Computed values

[PBEsol] KAgVF6 in F-43m, cubic, on the lattice of KNaVF6: mean nearest-neighbour (NN) spacing = 2.004 Å, Ag-site bond length averaged over the 6 nearest neighbours = 2.269 Å
[PET-OMat-S (machine-learned potential)] wurtzite InAs, +1% biaxial strain in the (11-20) plane (remark: without LO-TO splitting): top zone-centre optical mode = 196 1/cm [experimental value: InAs (P63mc): highest zone-centre phonon 217.2 cm⁻¹ (nanostructure, 78 K, Raman scattering)]
[PBE] CsBaI3 in Pm-3m, cubic: lowest zone-center optical phonon frequency (negative if imaginary) = -25.47 1/cm
[PBE+D3(BJ)] AlB7N8 in Cmm2, -1% uniaxial strain along [100]: unit-cell edge length a = 5.135 Å, b lattice parameter = 12.94 Å, c = 4.492 Å, ρ = 2.389 g/cc, mean nearest-neighbour (NN) spacing = 1.466 Å, shortest bond length from Al to its first coordination sphere = 1.682 Å
[PBEsol] TaCoNiSi2 in I-4m2, tetragonal, on the lattice of HfCoNiSi2: net magnetic moment μ = 0.16 Bohr magnetons per atom
[r2SCAN] Zn4SnSiO8 in F-43m: enthalpy of formation = -1.89 eV/atom
[PET-OMat-S+D3(BJ) (machine-learned potential)] AuGaGeSe4 in I-4, tetragonal: enthalpy of formation = -0.29 eV/atom
[CHGNet 0.3.0 (machine-learned potential)] AgAlO2 in P63/mmc, +1.5% biaxial strain in the (0001) plane: atomic volume = 11.7 Å3/atom [experimental value: unstrained AgAlO2 (P63/mmc): volume 11.09 Å³/atom (diffraction)]
[HSE03] rutile TiO2, +4.5% shear strain between [001] and [100]: theoretical min. direct gap = 3.073 eV [experimental value: unstrained TiO2 (rutile, P42/mnm): smallest direct gap 3.2 eV]
[mBJ] KLiSe2 in P63/mmc, hexagonal: theoretical min. direct gap = 1.712 eV
[PBE] Ti4CN3 in Pmmm (remark: doubtful: it includes the strain energy of another functional's geometry): enthalpy of formation = -1.54 eV/atom
[r2SCAN] In6Se7 in P21/m, -1% uniaxial strain along [100]: strain energy per atom = 0.468 meV atom⁻¹, σ (uniaxial, tension positive) = -0.553 GPa
[RPBE] MnS in P63/mmc, hexagonal: largest on-site spin moment = 3.173 Bohr magnetons [experimental value: MnS (α, Fm-3m): ordered moment 5 μB (for Mn, low temperature, neutron diffraction)]
[EAM (force field)] Ti3MoAl8 in Imm2, orthorhombic, -3% uniaxial strain along [100], other dimensions held: strain energy per atom = 3.999 meV atom⁻¹, σ (uniaxial, tension positive) = -2.805 GPa
[PBEsol] Y2In2AlN5 in R-3m, rhombohedral, +1% biaxial strain in the (0001) plane: harmonic average of the effective mass of holes over crystal directions = 0.635 mₑ, strain energy per atom = 2.996 meV atom⁻¹, ⟨σ_∥⟩ (tension positive) = 3.866 GPa
[WC] Mn2CoNi in P2/m, monoclinic (remark: not the ground state): net magnetic moment μ = 1.52 Bohr magnetons per atom
[PET-OMat-S (machine-learned potential)] Ti8CN7 in Cmmm, +1% biaxial strain in the (001) plane: strain energy per atom = 3.377 meV atom⁻¹, ⟨σ_∥⟩ (tension positive) = 5.480 GPa
[PBE] EuSrHfZrO6 in F-43m, cubic, at 6 GPa: unit-cell edge length a = 8.210 Å, ρ = 7.266 g/cc, mean nearest-neighbour (NN) spacing = 2.217 Å, shortest bond length from Zr to its first coordination sphere = 2.061 Å, distance from zirconium to the furthest atom in its first coordination sphere = 2.061 Å, dilatation ΔV/V = -3.420 %
[PBEsol] Nb5P6 in P63/mcm, hexagonal: DOS near E_F (about ±0.4 eV) = 0.476 states/eV per atom
[r2SCAN] WSSe, sheet, +2.4% biaxial strain in its plane: strain energy per atom = 17.72 meV atom⁻¹, average in-plane stress (tensile positive) = 3.776 N/m
[HSE06] CdBi2Te4, freestanding sheet, on the lattice of MnBi2Te4: theoretical E_gap = 1.24 eV
[HSE06@PBE] Si clathrate VIII, +1.2% uniaxial strain along [001]: theoretical E_gap = 1.79 eV [experimental value: unstrained Si (Fd-3m): band gap 1.1 eV (bulk)]
[r2SCAN] beta-Si3N4 in P63/m, at 6 GPa: harmonic average of the effective mass of holes over crystal directions = 1.001 mₑ
[r2SCAN] ScMgGe in P63/mmc, hexagonal: ρ = 4.156 g/cc, mean nearest-neighbour (NN) spacing = 2.777 Å, unit-cell edge length a = 4.558 Å, c = 6.302 Å, Mg-site bond length averaged over the 7 nearest neighbours = 2.881 Å